Simulation summary

DFT-r2SCAN run on In2SrO4 [Ama2, no. 40] finished: atomic volume = 17.6 A^3/atom [observed: In2SrO4 (Pnma): volume = 13.10 Å³/atom (diffraction)]
DFT-PBEsol run on In2CuNi [P-6m2, no. 187] finished: atomic volume = 16.5 A^3/atom
rigid-ion Morse (force field) run on Zr2SrBaO6 [Imm2, no. 44], ε_[100] = -2%, uniaxial finished: atomic volume = 14.4 A^3/atom
DFT-PBEsol run on AlGaNAs [Pmm2], Pmm2 order with 22% unlike pairs finished: atomic volume = 16.0 A^3/atom
MACE-MPA-0 (machine-learned potential) run on Al2InNi4Y [R-3m, no. 166] finished: atomic volume = 15.9 A^3/atom
MACE-MPA-0 (machine-learned potential) run on TiCuO3 [P-1, no. 2] finished: atomic volume = 11.2 A^3/atom
EAM (force field) run on WTa [Cmm2] finished: atomic volume = 16.8 A^3/atom
DFT-r2SCAN run on Lu3InC [Pm-3m] finished: atomic volume = 21.7 A^3/atom
DFT-PBEsol run on SnHfBa2S6 [Pmn21, no. 31] finished: atomic volume = 24.8 A^3/atom
DFT-PBEsol run on Ni2FeCo3 [P3m1, no. 156] finished: atomic volume = 10.5 A^3/atom
PBEsol0 run on GaAl2Sc2N5 [R-3m, no. 166] finished: atomic volume = 9.5 A^3/atom
DFT-r2SCAN run on Ca2GeO4 [I4/mmm], at 16 GPa finished: atomic volume = 10.8 A^3/atom [observed: Ca2GeO4 (Pnma) at ambient pressure: volume = 14.46 Å³/atom (295 K, diffraction)]
PET-OMAD-S (machine-learned potential) run on In4Co3FeTi8 [P1, no. 1] finished: atomic volume = 16.2 A^3/atom
DFT-PBEsol run on IrPtRh4Ni2Al8 [Imm2] finished: atomic volume = 13.1 A^3/atom
optPBE-vdW run on Au4Ti [I4/m, no. 87], ε_biax = +2% in the (001) plane finished: atomic volume = 17.7 A^3/atom
DFT-r2SCAN run on Ge2Si [I4/mmm] finished: atomic volume = 19.3 A^3/atom
DFT-PBEsol run on GaTl3Ni4Mn4Nb4 [P-43m, no. 215] (remark: not the ground state) finished: atomic volume = 14.5 A^3/atom
DFT-PBEsol run on Al2Ru2Ce2C [C2/m, no. 12] finished: atomic volume = 18.2 A^3/atom
r²SCAN+D3(BJ) run on TiHf4S5Se5 [P3m1, no. 156], ε_biax = +2% in the (0001) plane finished: atomic volume = 23.9 A^3/atom
DFT-HSE06 run on Ir2Pt2Ni3Al7 [P4/mmm] finished: atomic volume = 13.0 A^3/atom
PET-OMAD-S (machine-learned potential) run on Al2InN2As [P3m1, no. 156] finished: atomic volume = 14.9 A^3/atom
DFT-PBEsol run on Ir3Fe2 [C2/m, no. 12], magnetic configuration: parallel finished: atomic volume = 13.0 A^3/atom
DFT-PBEsol run on Rh2Cu2WTa [Imm2, no. 44] finished: atomic volume = 13.8 A^3/atom
DFT-PBEsol run on CaMgMo2N6 [P1], +2% biaxial strain in the (010) plane (remark: doubtful: it relaxed to a cell whose proportions differ from the given one's by over 8%) finished: atomic volume = 14.1 A^3/atom
DFT-r2SCAN run on Ag3AsO3 [R3c, no. 161] finished: atomic volume = 14.2 A^3/atom
DFT-PBEsol run on MnCo2Al [Fm-3m], +1.6% biaxial strain in the (110) plane finished: atomic volume = 11.4 A^3/atom
DFT-r2SCAN run on NaCuGa2Te4 [I-42m] finished: atomic volume = 30.5 A^3/atom
DFT-HSE06 run on Zn3STe2 [C222], C222 order finished: atomic volume = 23.2 A^3/atom
DFT-r2SCAN run on LaZr2Ru2 [I4/mmm] finished: atomic volume = 22.6 A^3/atom
DFT-r2SCAN run on NiCoHf2Si2Ge2 [P1, no. 1], P1 ordered phase, 50% dissimilar pairs finished: atomic volume = 14.5 A^3/atom
MS-PBEl run on Ta3TiSi2C6 [P3m1, no. 156] finished: atomic volume = 12.8 A^3/atom
PET-OMAD-S (machine-learned potential) run on Zn3Pb4Se7 [R3m, no. 160], at 2 gigapascals finished: atomic volume = 22.9 A^3/atom